Simulation summary

## In2Al5P4As3 [No. 160]
GAM results
E_form: 0.07 eV atom⁻¹

## Co4AlSi3 [No. 229]
r2SCAN results
volume per atom: 10.6 Å³/atom

## Mg3Y2O6 [No. 160]
GAM results
remark: doubtful: it includes the strain energy of another functional's geometry
E_form: -2.52 eV atom⁻¹

## Ba2MgS3 [No. 71]
r2SCAN results
conduction-band effective mass: 0.45 m_0

## AgAuSn [F-43m]
HSE06 results
lowest optical-branch frequency at the BZ center (negative for an imaginary mode): 105.3 cm-1

## LaLuV2O8 [No. 119], -0.5% equibiaxial strain in (001)
DD-r2SCANH results
computed bandgap: 5.48 eV

## Sr5Bi2O2 [No. 123]
PBEsol results
computed bandgap: 0.53 eV

## ordered Rb0.75K0.25H [No. 65]
r2SCAN+D3(BJ) results
remark: doubtful
conduction-band effective mass: 0.50 m_0

## CsRbCaH4 [No. 107], +3% shear deformation between [100] and [001]
r2SCAN results
lowest optical-branch frequency at the BZ center (negative for an imaginary mode): 53.67 cm-1
relative permittivity εr (electronic contribution, averaged over directions): 2.908
directionally averaged long-wavelength refractive index: 1.705

## Cs2Cd2OSe2 [No. 12]
PBEsol results
hole conductivity effective mass (directional harmonic mean): 0.608 m_0
Hill-averaged shear modulus GH: 13.70 GPa
modulus of elasticity (Hill average): 34.74 GPa
Poisson's ratio (Hill): 0.268
polycrystalline longitudinal elastic wave velocity vl: 2.796 km/s
isotropic aggregate VS: 1.574 km/s

## LuScSi2O7 [No. 5]
PBEsol results
computed smallest direct gap: 4.814 eV

## HfZrN2O [No. 107], P = 9 GPa
r2SCAN0 results
computed bandgap: 3.99 eV

## ordered Mg0.5Cd0.5Te [No. 123]
PBEsol results
remark: without LO-TO splitting
top zone-centre optical mode: 159 cm-1

## 3R-molybdenum(IV) selenide, +1.5% uniaxial strain parallel to [11-20]
HSE06+D3(BJ) results
computed bandgap: 1.36 eV
experimental value: MoSe2 (R3m): optical gap = 1.54 eV (nanostructure, 1 layer, photoluminescence)

## CdIn4P4S [R3m]
LDA results
conduction-band effective mass: 0.05 m_0

## PtIrGe2 [Pmc21]
PBEsol results
computed bandgap: 0.00 eV

## CuCd2AlS4 [No. 82]
HSE06 results
computed bandgap: 2.22 eV

## Mg5Sn3Se8 [No. 166]
sX-LDA results
computed smallest direct gap: 1.092 eV

## AgGa2Ge [P4/mmm]
WC results
volume per atom: 18.0 Å³/atom

## SnSi7 [R3m], -2% biaxial strain in the (0001) plane
r2SCAN results
relative change in the (0001) interplanar spacing: 0.957 %

## anti-ReO3-type trisodium nitride
MACE-MPA-0 (machine-learned potential) results
volume per atom: 26.9 Å³/atom
experimental value: volume = 26.37 Å³/atom (293 K, diffraction)

## HfFe5 [F-43m], +1.2% uniaxial strain along [110]
LDA results
DOS within ~0.2 eV of EF: 0.989 states/eV per atom
spin polarization ratio near the Fermi energy: -24.04 %
largest atomic spin magnetic moment: 2.764 Bohr magnetons

## Li2MgSnSe4 [No. 82]
r2SCAN results
E_form: -1.10 eV atom⁻¹

## Sn7PbO12 [No. 1]
LDA results
conduction-band effective mass: 0.90 m_0

## Hf2InN2 [No. 10]
r2SCAN+D3(BJ) results
isotropic aggregate VS: 2.548 km/s
θD from the mean sound velocity: 330.1 K

## RbScMnCl6 [P312]
HSE06 results
computed bandgap: 4.68 eV

## rhombohedral bismuth triselenide, -4.5% uniaxial strain parallel to [0001]
r2SCAN+D3(BJ) results
computed smallest direct gap: 0.364 eV
experimental value: unstrained Bi2Se3 (tetradymite, R-3m): band gap = 0.27 eV (298 K)

## Al2BAs3 [No. 156]
LDA results
volume per atom: 19.3 Å³/atom

## scheelite zirconium orthogermanate, -1.5% equibiaxial strain in (001)
HSE06 results
remark: without LO-TO splitting
top zone-centre optical mode: 831 cm-1
experimental value: unstrained ZrGeO4 (I41/a): highest zone-centre phonon = 802 cm⁻¹ (powder, Raman spectroscopy)

## Cu2InGaSe2Te2 [C2], -3% biaxial strain in the (001) plane
r2SCAN results
maximum distance from Se to its first-shell neighbors: 2.631 Å
relative change in the (001) interplanar spacing: 2.474 %

## yttrium oxytelluride [No. 139], +1.6% equibiaxial strain in (110)
PBEsol results
relative change in the (110) interplanar spacing: -0.812 %

## Au8SF6 [No. 148]
PBEsol results
E_form: -0.37 eV atom⁻¹